Simulation summary

HgMnTe₂ (space group P4̄m2, #115) by MACE-MPA-0 (machine-learned potential) => mean atomic volume 34.8 Å³ per atom
PbSi₄C₅ (space group R3m, #160), +2.4% biaxial strain in the (0001) plane by GFN1-xTB (tight binding) => directionally averaged hole effective mass (harmonic mean) 1.503 m_e, strain energy Es 18.26 meV per atom, avg. in-plane stress (+ = tension) 9.481 GPa
In₂GaAs₃ (space group I4̄m2, #119), +1.2% biaxial strain in the (001) plane by PET-OMat-S (machine-learned potential) => lowest optical phonon frequency at Γ (imaginary shown as negative) 51.30 cm⁻¹
fluorite-type Al₂Cu (space group Fm3̄m, #225) by EAM (force field) => mean atomic volume 15.2 Å³ per atom; vs experimental value: Al2Cu (I4/mcm): volume = 14.96 Å³/atom (diffraction)
In₂GaAlP₄ (space group Cm, #8) by PET-OMat-S (machine-learned potential) => mean atomic volume 23.4 Å³ per atom
ordered Sn₁.₅Ge₀.₅C (space group I4̄m2, #119), -1% uniaxial strain along [110] by PBE+D3(BJ) (remark: doubtful) => DOS within ~0.2 eV of EF 0.117 states/eV per atom
ZrS₂ (space group I4₁/amd, #141) by DFT (LDA) => mean atomic volume 22.2 Å³ per atom
In3BP4 (space group P-43m) by PET-MAD-S 1.6 (machine-learned potential) => mean atomic volume 21.4 Å³ per atom